Calculated properties

Task: estimate the rVV10 result for orthorhombic LuOBr (lutetium oxide bromide) (No. 59).
Answer: volume 22.9 Å³/atom
In experiments on LuOBr (P4/nmm), the volume is 19.73 Å³/atom (293 K, diffraction).

Task: estimate the HSE06 result for tetragonal WO3 (tungstia) (No. 113) (-2.4% uniaxial strain along [001]).
Answer: theoretical direct gap Eg,dir 2.900 eV
In experiments on unstrained WO3 (P21/c), the smallest direct gap is 3.5 eV (direct optical gap, photoelectrochemical).

Task: estimate the OFR2 result for hexagonal V2ScB6 (No. 194).
Answer: E_form -0.79 eV per atom

Q: What does r²SCAN+SOC give for BaSr2Ag4 (Immm) (remark: doubtful: it includes the strain energy of another functional's geometry)?
A: The E_form is -0.29 eV per atom.

Q: What does PBEsol give for hexagonal Al6CuPt (No. 187)?
A: The electronic DOS in a window of about ±0.2 eV centered on the Fermi energy is 0.437 states/eV per atom.

Q: What does LDA give for cubic Ag7Ge (No. 225) (on the lattice of Pd7Ge)?
A: The electronic DOS in a window of about ±0.2 eV centered on the Fermi energy is 0.251 states/eV per atom.

Q: What does PBEsol give for orthorhombic Hf4TeS (No. 51)?
A: The volume is 20.9 Å³/atom.

Q: What does r²SCAN+D3(BJ) give for tetragonal GaAl2ZnLa (No. 107) (on the lattice of LaZnAl2Si) (remark: doubtful)?
A: The electronic DOS in a window of about ±0.2 eV centered on the Fermi energy is 0.264 states/eV per atom.

Task: estimate the rVV10 result for monoclinic C6H8I2N2Ni (No. 13) (remark: doubtful).
Answer: hole conductivity effective mass (directional harmonic mean) 3.433 m0

Task: estimate the vdW-DF-cx result for FeInO4 (P21/c).
Answer: net magnetic moment μ 0.50 Bohr magnetons per atom

Q: What does HSE06 give for CdGaSbS (R3m)?
A: The E_form is -0.49 eV per atom.

Task: estimate the r2SCAN result for hexagonal InPtU (No. 189) (+3% biaxial strain in the (10-10) plane).
Answer: electronic DOS in a window of about ±0.2 eV centered on the Fermi energy 0.971 states/eV per atom, spin polarization near EF 51.00 % and largest atomic spin magnetic moment 2.423 μ_B

Q: What does PBEsol give for Ga7P2As3Sb2 (Cm) (at 0.5 GPa)?
A: The volume is 23.3 Å³/atom.

Q: What does r2SCAN give for Mg2Y3Sn (P-3m1)?
A: The compression modulus is 53 GPa.

Task: estimate the PBEsol result for MoSiC2 (P-4m2) (at 2.5 GPa) (remark: without LO-TO splitting).
Answer: maximum zone-center phonon frequency (no LO-TO splitting) 729 1/cm

Q: What does GW (G₀W₀@PBE) give for monoclinic Y3Ga2N5 (No. 12)?
A: The theoretical energy gap is 1.87 eV.